crystal  space group  theory  volume [Å^3/atom]  experiment
In2CaF8  C2/m  r2SCAN  11.6  -
Ga5Co8Fe3  R-3m  r2SCAN  11.5  -
Pt8Ca2P  Amm2  r2SCAN  18.0  -
CeNaCsS3  P21/m  r2SCAN+rVV10  30.1  -
TiKCsS3  C2/c  r2SCAN+rVV10  28.6  -
Ni2AuGa  P4/mmm  r2SCAN  12.9  -
Ga2Sr3  C2/c  r2SCAN  32.6  -
CaAgTl2Br5  Cmc21  r2SCAN+rVV10  30.8  -
AlGaPd  F-43m  r2SCAN  17.1  -
Rb4AgCd3F12  Im-3m  r2SCAN  17.2  -
OsPtRbO6  Imma  r2SCAN  14.2  -
Al12Ir7Ca2  P-6  r2SCAN  16.3  -
C2H6O6Sr  P212121  r2SCAN+rVV10  10.1  -
Ag5S  Cmmm  r2SCAN  17.4  -
Mo4U2Na6O21  P-1  r2SCAN  14.1  volume = 14.33 Å³/atom (diffraction)
MnRbO4  Pnma  r2SCAN  17.1  volume = 17.42 Å³/atom (diffraction)
CuCaP2O7  P-1  r2SCAN+U  11.7  CuCaP2O7 (P21/c): volume = 11.77 Å³/atom (diffraction)
C15H9Br3N2O2  P1  r2SCAN+rVV10  12.2  -
Zn2Cu3  Fdd2  r2SCAN  12.3  -
MnW3P6O24  R3  r2SCAN+U  13.8  -
Ag2GeTe4  I-42m  r2SCAN+rVV10  30.2  -
Fe2Cu2Br7  C2/c  r2SCAN+U+rVV10  29.1  -
BiInY2  Cmcm  r2SCAN+rVV10  29.7  -
In2ZnCsBr5  I4/mcm  r2SCAN+rVV10  32.3  -
Au2Ag3Mg2  C2/m  r2SCAN  17.4  -
K2UB2O7  C2/c  r2SCAN  14.8  -
PuPb2NaCl8  P2/m  r2SCAN+U  31.0  -
Cu3Pt13  Amm2  r2SCAN  14.7  -
C12H13CdCl2N5  P-1  r2SCAN+rVV10  10.5  -
RhSc3Y  Pmmn  r2SCAN  23.5  -
Mg4CsSbP2  P4/mmm  r2SCAN+rVV10  27.2  -
Al2Ba2Ge2P  C2/m  r2SCAN  26.9  -